First-principles data

formula & space group & system & functional & remark & result & measured \\
\hline
Ga5AlP4As2 & Cm & neutral Ga vacancy (next to 1 As and 3 P), 36-atom cell & LDA & - & calculated widest gap near the Fermi level 1.157 eV; calculated gap between filled and empty levels 0.000 eV & - \\
BaPtSn$_3$ & I4mm & neutral platinum-on-tin antisite (Pt$_\text{Sn}$) (9-fold site), 25-atom supercell, referenced to the pure elements & r2SCAN & - & formation energy -0.16 eV & - \\
HfRhPtZn & I-4m2 & Ga substituting for Pt, 1 in 8 & PBEsol & - & density of states within about 0.4 eV of the Fermi level 0.362 states/eV per atom & - \\
Ni$_3$ZnSi$_2$ & P6/mmm & - & optPBE-vdW & - & density of states within about 0.4 eV of the Fermi level 0.422 states/eV per atom & - \\
SrPb$_3$Ti$_4$O$_{12}$ & Amm2 & - & optB88-vdW & - & calculated widest gap near the Fermi level 2.017 eV; calculated gap between filled and empty levels 2.017 eV & - \\
ZrCoPt$_2$ & - & (100)-oriented film, ~8 Å thick ({110} of the parent tetragonal lattice), outermost Co replaced by Ni & r2SCAN & doubtful & work function 4.38 eV & - \\
Al$_5$N$_2$PSb$_2$ & Imm2 & - & r2SCAN & - & density 4.229 g/cm³; mean distance to the nearest neighbour 2.141 Å; lattice constant a 3.293 Å; lattice constant b 20.73 Å; lattice constant c 5.031 Å; mean distance from Sb to its 4 nearest neighbours 2.749 Å & - \\
TiNbMoAl (110) & P4mm & film thickness 6.9 Å & PET-OMat-S (machine-learned potential) & - & surface energy 2.12 J/m2 & - \\
Co$_5$PdCu$_2$O$_2$ & I4/mmm & - & r2SCAN & - & formation energy -0.06 eV/atom & - \\
Ca$_3$AsP$_2$ & P$\bar{6}$2m & neutral calcium-site vacancy (V$_\text{Ca}$) (site 1 of 2), 36-atom supercell, referenced to the pure elements & HSE06 & doubtful: it includes the strain energy of another functional's geometry & formation energy 4.54 eV & - \\
Ag$_2$RhBr$_6$ & P$\bar{3}$1m & - & rVV10 & - & volume 27.2 Å³/atom & - \\
Ba$_2$PdGe & R3m & - & PET-MAD-S 1.6 (machine-learned potential) & - & volume 39.3 Å³/atom & - \\
Hf$_2$SnS$_5$Se & - & ultrathin sheet & HSE06 & - & calculated widest gap near the Fermi level 1.614 eV; calculated gap between filled and empty levels 1.614 eV & - \\
Sc$_6$SiTe$_5$ & C2/m & - & SevenNet-0 (machine-learned potential) & without LO-TO splitting & highest zone-center phonon 312 cm-1 & - \\
ThOs$_2$ & Fd$\bar{3}$m & neutral osmium-site vacancy (V$_\text{Os}$), 24-atom supercell & PBEsol & - & density of states within about 0.4 eV of the Fermi level 1.011 states/eV per atom & - \\
Fe$_2$Co$_8$Ni$_5$Pd & Cm & - & r2SCAN & - & formation energy 0.00 eV/atom & - \\
CdZnSSe (100) & Pmn2$_1$ & film thickness 14.2 Å & HISS & - & calculated smallest direct gap 3.043 eV & Cd0.5Zn0.5S0.5Se0.5 (wurtzite, P63mc): band gap 2.45 eV (film, 300 K, optical transmission) \\
ScPd & - & (110)-oriented film, ≈9 Å thick, Sc → Hf substitution at the outermost Sc sites & LDA & - & work function 3.46 eV & - \\
GaSe (gallium(II) selenide) & - & ultrathin sheet & mBEEF & - & ionization potential 6.24 eV & - \\
delta-AuSn & P63/mmc & - & HSE12s & - & density of states within about 0.4 eV of the Fermi level 0.290 states/eV per atom & - \\
Ni$_5$AsTe$_2$ & I4/mmm & ultrathin sheet, 3L & HSE06+D3(BJ) & - & calculated band gap 0.00 eV & - \\
Ag$_9$Cu$_3$Sn$_4$ & Pm & germanium atom occupying a tin lattice site (Ge$_\text{Sn}$) (site 4 of 4), 1/8 substitution & PBEsol & - & density of states within about 0.4 eV of the Fermi level 0.287 states/eV per atom & - \\
L12 TiPd3 & Pm-3m & Sc substituting for Ti, 25% Sc & r2SCAN & - & lattice constant a 3.911 Å; mean distance from the doped site to its 12 nearest neighbours 2.793 Å; change in volume per atom 1.389 % & - \\
Y$_2$IrSi$_2$ & P4/mbm & - & r²SCAN+SOC & - & volume 18.9 Å³/atom & - \\